rVV10 gives InSb3S6 (Cmc21) a lowest optical phonon at the zone centre (negative if imaginary) of 20.74 cm⁻¹.
r2SCAN predicts that a neutral O self-interstitial in ordered In₀.₅GaAl₀.₅O₃ (R3̄, No. 148) (supercell size: 40 atoms, reference: pure elements) (remark: doubtful: the cells may differ in a second way, such as a distortion that only some of them made, so their differences needn't come from the stated change) has a formation energy of 1.75 eV.
HSE06 gives neutral antisite Co on the Au sublattice (next to 7 Al) in Al₆Au₃Co (P3m1, No. 156) (supercell of 40 atoms) a density of states within about 0.4 eV of the Fermi level of 0.174 states/eV per atom.
rev-vdW-DF2 predicts that Ti3TaAl4 (C2/m) has a density of states within about 0.4 eV of the Fermi level of 0.769 states/eV per atom.
LDA gives a S-on-F substitution in RhBaF₆ (R3̄m, No. 166) (1/18 substitution) a density of states within about 0.4 eV of the Fermi level of 0.643 states/eV per atom.
DD-RSH-CAM predicts that gamma-Si₃N₄ (Fd3̄m, No. 227) has a theoretical band gap of 5.60 eV. Measurements on it find a band gap of 5.05 eV.
r2SCAN+rVV10 gives a neutral Ge vacancy (next to 2 Ge, 2 Mo, 3 Si and 3 W) in MoW₂Ge₃Si₃ (Cm, No. 8) (supercell size: 27 atoms, reference: pure elements) (remark: doubtful: it includes the strain energy of another functional's geometry) a formation energy of 2.00 eV.
r2SCAN predicts that In3Ga2N5 (Cm) has a theoretical widest gap near the Fermi level of 0.273 eV and a theoretical gap between filled and empty levels of 0.273 eV.
MACE-MPA-0 (machine-learned potential) gives Be substituting for Mg in Mg3N2 (Ia-3) (1 in 24) a substitution energy of 0.47 eV.
HSE06 predicts that a neutral Ta vacancy in Ta2MnSe4 (P-1) (28-atom cell) has a net spin moment of the cell of 0.575 μB and a largest spin moment on one atom of 4.366 μB.
HSE03 gives Ti5Te (Cmmm) a theoretical band gap of 0.00 eV.
PBEsol+DMFT predicts that a (001)-oriented RuMgO₄ surface (P2₁/c, No. 14) (film thickness 5.0 Å) has a largest lasting moment of a d shell in the paramagnet of 1.243 μB and a largest instantaneous moment of a d shell of 1.960 μB.
HSE06 predicts that a (110)-oriented film of AlLa₂Si (about 10 Å thick, orientation given in the ordered crystal's axes, with yttrium in place of the outermost lanthanum) has a work function of 3.08 eV.
TM gives a Br-on-C substitution (4-fold site) in Al₆C₃N₂ (R3̄m, No. 166) (1/9 substitution) a substitution energy of 2.51 eV.
HSE06 predicts that a (112̄0)-oriented BiSnAu surface (P3m1, No. 156) (film thickness 10.5 Å) has a density of states within about 0.2 eV of the Fermi level of 0.326 states/eV per atom.
HSE12s predicts that Hf substituting for Sr in SrCoGa5 (P4/mmm) (1 in 4) has a density of states within about 0.4 eV of the Fermi level of 0.280 states/eV per atom.